Calculated properties

formula & symmetry & system & functional & remark & result & measured \\
\hline
ordered Sn0.125Ge0.875S0.125Se0.875 & Pm & - & HSE06@PBE & - & calculated minimum vertical band gap 1.307 eV & - \\
HfSiC2 & P3m1 & under +0.75% shear between [1-100] and [0001] & GW (G0W0@PBE) & - & calculated minimum vertical band gap 1.618 eV & - \\
CuAu-ordered GaP0.5As0.5 & - & - & HSE06 & - & calculated electronic band gap 1.8 eV & GaP0.5As0.5 (alloy, F-43m): band gap = 2.0 eV (300 K) \\
Sr2TiSnO6 & P4/mmm & under +3.38% shear between [001] and [100] & HSEsol & - & calculated minimum vertical band gap 4.537 eV & - \\
ZrSSe & - & 2D slab & LDA & - & ΔHf -1.5 eV per atom & - \\
N-phase sodium niobate & - & - & r²SCAN & - & mass density 4.559 g/cc; ⟨dNN⟩ 1.986 angstrom; a-axis length 5.482 angstrom; unit-cell parameter c 13.76 angstrom; minimum Nb–neighbor distance d_min 1.887 angstrom & a = 5.481, c = 13.685 Å (12 K, neutron powder diffraction); NaNbO3 (natroniobite): density = 4.4 g/cm³ (natural mineral, specific gravity) \\
AlB2P3 & P3m1 & - & rev-vdW-DF2 & - & calculated electronic band gap 0.0 eV & - \\
Cd2SbNbAs4 & Pmm2 & - & PBEsol & - & min. optical phonon freq. at Γ (imag. as negative) 21.39 cm^-1 & - \\
MnPt3O8 & C2/m & - & MACE-MPA-0 (machine-learned potential) & - & GH 71.59 GPa; Young's modulus (Voigt–Reuss–Hill average) 183.1 GPa & - \\
YSc2InN4 & I4/mmm & - & PBEsol & - & min. optical phonon freq. at Γ (imag. as negative) 106.3 cm^-1 & - \\
VPO5 & C2/m & +4.5% shear strain between [010] and [100] & HSE06 & - & calculated minimum vertical band gap 3.571 eV & - \\
ordered Sn0.25Ge0.25Si0.5O2 & Imm2 & under biaxial strain of +1.2% in the (100) plane & rigid-ion Morse (force field) & - & E_strained − E_unstrained 4.249 meV per atom; average in-plane stress (σxx + σyy)/2 (tensile > 0) 5.782 GPa & - \\
ordered Hf0.5Zr0.25Ti0.25O2 & Pm & under biaxial strain of -1.5% in the (001) plane & PBEsol & - & maximum first-shell bond length around hafnium 2.249 angstrom; lattice strain Δd/d0 of the (001) planes 1.823 % & - \\
YLuSi2O7 & C2 & +2% uniaxial strain along [001] & HSE06@PBE & - & calculated minimum vertical band gap 6.825 eV & - \\
ordered Ta0.5Nb0.5W & C2/m & C2/m ordering, 67% unlike pairs & PET-MAD-S 1.6 (machine-learned potential) & - & ΔHf -0.1 eV per atom & - \\
BaFe2P2 & I4/mmm & under biaxial strain of -3% in the (100) plane & PBEsol & - & unit-cell parameter c 11.77 angstrom; mass density 6.183 g/cc; ⟨dNN⟩ 2.375 angstrom; d_min(Fe–first shell) 2.157 angstrom; maximum first-shell bond length around iron 2.200 angstrom; lattice strain Δd/d0 of the (100) planes 1.964 % & unstrained BaFe2P2 (I4/mmm): a = 3.84, c = 12.442 Å (diffraction) \\
hexagonal close-packed palladium & - & relaxed from hcp & LDA (VWN) & doubtful: it includes the strain energy of another functional's geometry & total energy with respect to the face-centered cubic phase 35.57 meV per atom & - \\
cubic SZO & - & - & PBEsol & doubtful & min. optical phonon freq. at Γ (imag. as negative) -83.98 cm^-1 & - \\
rock-salt titanium nitride & Fm-3m & - & r²SCAN & - & mean atomic volume 10 Å^3/atom & volume = 9.49 Å³/atom (diffraction) \\
Ba3HfTi2O9 & Cmmm & - & PBE0 & - & calculated minimum vertical band gap 4.415 eV & - \\
manganese bromide & C2/m & - & HSEsol & - & calculated electronic band gap 4.3 eV & MnBr2 (P-3m1): band gap = 5.1 eV (film, 2 layers, 1.7 K, scanning tunnelling spectroscopy) \\
Mo9PtCoCu & P4mm & - & MACE-MPA-0 (machine-learned potential) & - & min. optical phonon freq. at Γ (imag. as negative) 65.22 cm^-1 & - \\
platinum monogermanide & F-43m & - & PBE & - & density of electronic states g(E) within roughly 0.2 eV on either side of the Fermi level 0.439 states/eV per atom; average electron speed at the Fermi level 9.161 10⁵ m/s & - \\
Ge3C & P3m1 & under biaxial strain of +1.6% in the (0001) plane & r²SCAN & - & density of electronic states g(E) within roughly 0.2 eV on either side of the Fermi level 0.115 states/eV per atom; E_strained − E_unstrained 5.812 meV per atom; average in-plane stress (σxx + σyy)/2 (tensile > 0) 3.343 GPa & - \\